When orthorhombic SiS2 [Ibam] (+2% uniaxial strain along [001]) is calculated with rev-vdW-DF2 (remark: doubtful: it relaxed to a cell whose proportions differ from the given one's by over 8%), the atomic volume is 24.5 Å³/atom. When unstrained SiS2 (Ibam) is measured, the volume is 24.96 Å³/atom (diffraction). We ran r²SCAN on Ba2IrZnSe6 [Fm-3m] and found that its atomic volume is 25.8 Å³/atom. When CuAu-ordered In₀.₅Ga₀.₅Sb [P4̄m2, no. 115] is calculated with LDA, the atomic volume is 30.7 Å³/atom. We ran SCAN on intermetallic ZrPdAuIn [F4̄3m, no. 216] and found that its atomic volume is 18.3 Å³/atom. When Ta7Mo [I4/mmm] (+1% biaxial strain in the (001) plane) is calculated with GGA-PBEsol, the atomic volume is 17.5 Å³/atom. When the calcium indium oxide Ca₃In₂O₆ [I4/mmm, no. 139] (at 12 GPa) is calculated with PET-MAD-S 1.6 (machine-learned potential), the atomic volume is 13.3 Å³/atom. When ordered Mo₀.₅W₀.₅O₃ [P4mm, no. 99] (-0.8% uniaxial strain along [110]) is calculated with SevenNet-l3i5 (machine-learned potential), the atomic volume is 14.5 Å³/atom. When the barium gold bismuth selenide BaAuBiSe₃ [P2₁/m, no. 11] is calculated with PET-OMat-S (machine-learned potential), the atomic volume is 30.5 Å³/atom. We ran HISS on intermetallic Nb₈Ag [I4/mmm, no. 139] and found that its atomic volume is 17.8 Å³/atom. We ran r²SCAN+D3(BJ) on the molybdenum niobium sulfide MoNbS₄ [Amm2, no. 38] and found that its atomic volume is 18.7 Å³/atom. When Mg3Pt2Cd2 [R-3m] is calculated with r²SCAN, the atomic volume is 19.0 Å³/atom. When Li14MnCuO9 [P3] is calculated with SevenNet-0 (machine-learned potential), the atomic volume is 9.6 Å³/atom.